VCrO4 (Cc), pH: 7; a Pourbaix diagram (r2SCAN+U, with tabulated energies of ions and oxides); Gibbs free energy relative to the stable Pourbaix phases at 1.23 V and pH 7 0.19 eV atom⁻¹; atomic fraction lost to dissolution or gas evolution at pH 7 and 1.23 V (excluding O and H) 100 %; volume ratio of oxygen-containing solid products to the parent phase at pH 7 and 1.23 V 0.0